Crystal	Space group	System	experiment	Method	Remark	Result
trigonal Cd2Hg3Zn3Se8	#156	-	-	DFT-r2SCAN	-	lowest optical phonon at the zone centre (negative if imaginary) 14.72 cm⁻¹; mean lattice thermal conductivity at 300 K 0.833 W/(m K); lattice thermal conductivity across the c axis at 300 K 1.048 W/(m K); mean lattice thermal conductivity at 300 K with a single isotope of each element 0.844 W/(m K)
L10 NiFe	#123	-1.5% uniaxial deformation along [100]	-	DFT (LDA)	-	theoretical band gap 0.0 eV
tetragonal SrPt2SiAl	#119	-	-	DFT-r2SCAN	-	density 9.155 g/cm³; mean distance to the nearest neighbour 2.639 Å; lattice constant a 4.232 Å; lattice constant c 10.79 Å; mean distance from the Si site to its 4 nearest neighbours 2.470 Å
Li2PbF6	P-31m	-	-	DFT-PBEsol	-	bulk modulus 56 GPa
tetragonal BaTiN2	#129	-	-	DFT-HSE06	-	theoretical smallest direct gap 2.014 eV; shear modulus (Hill average) 51.39 GPa; Young's modulus (Hill average) 133.5 GPa; elastic constant C11 196.2 GPa; elastic constant C12 140.9 GPa; elastic constant C13 62.94 GPa
orthorhombic Ca2Ga3	#71	-	-	SOGGA	-	energy of formation -0.4 eV per atom
Mg5CdZn4Sn2	I4/mmm	+0.8% biaxial strain in the (001) plane	-	PET-OMat-S (machine-learned potential)	-	lowest optical phonon at the zone centre (negative if imaginary) 30.56 cm⁻¹
2H-niobium disulphide	#194	+1% uniaxial deformation along [11-20]	-	revTPSS	-	density of states within about 0.2 eV of the Fermi level 0.909 states/eV per atom
rhombohedral NiCu2In4	#166	under biaxial strain of +2% in the (0001) plane	-	PET-MAD-S 1.6 (machine-learned potential)	-	lowest optical phonon at the zone centre (negative if imaginary) 64.89 cm⁻¹
zinc-blende ZnS	F-43m	-1% uniaxial strain along [001]	-	SCAN+rVV10	-	energy relative to the unstrained cell 0.420 meV/atom; uniaxial stress, positive in tension -0.706 GPa
AgPd	P4/nmm	2 + 2 superlattice	-	DFT (LDA)	-	density of states within about 0.4 eV of the Fermi level 0.804 states/eV per atom
Sr3S2Se	P-3m1	-	-	MS-B86bl	-	energy of formation -2.2 eV per atom
MgS	P63mc	-	MgS (Fm-3m): volume = 17.61 Å³/atom (diffraction)	MACE-MPA-0 (machine-learned potential)	-	volume 23 Å³ per atom
cubic lithium zinc phosphide (LiZnP)	#216	-	volume = 16.08 Å³/atom (diffraction)	SevenNet-l3i5 (machine-learned potential)	-	volume 16 Å³ per atom
monoclinic Zn3CdSSeTe2	#8	-	-	vdW-DF2	-	energy of formation -0.6 eV per atom
tetragonal Al2CS	#115	-	-	PET-OMat-S (machine-learned potential)	-	elastic constant C44 79.31 GPa; Poisson's ratio (Hill average) 0.249; longitudinal speed of sound in a polycrystal 8.759 km/s; transverse speed of sound in a polycrystal 5.066 km/s; elastic Debye temperature 671.8 K
trigonal GaAlTeS	#156	-	-	AFQMC	-	cohesive energy 3.652 eV/atom
BaSrB2Se5	P1	on the lattice of BaSrB2S5	-	DFT-r2SCAN	-	static permittivity 8
monoclinic Sn7GeAs8Se8	#3	-	-	PET-OMat-S+D3(BJ) (machine-learned potential)	-	lowest optical phonon at the zone centre (negative if imaginary) 23.33 cm⁻¹
tetragonal WAl	#141	-	-	optB88-vdW	-	density of states within about 0.4 eV of the Fermi level 0.327 states/eV per atom
tetragonal SrIrGa3	#107	-	-	SCAN	-	energy of formation -0.6 eV per atom
A15 trivanadium silicide	-	-	-	DFT-r2SCAN	doubtful: the cell's symmetry or starting geometry may have kept it from a lower structure	mean distance to the nearest neighbour 2.408 Å; shortest distance from Si to its first shell of neighbours 2.615 Å; longest distance from Si to its first shell of neighbours 2.615 Å
rhombohedral BeHg3TeS3	#160	-	-	DFT-HSE06	-	theoretical smallest direct gap 1.271 eV
trigonal TiNbCN	#164	-	-	DFT-PBEsol	-	energy of formation -0.9 eV per atom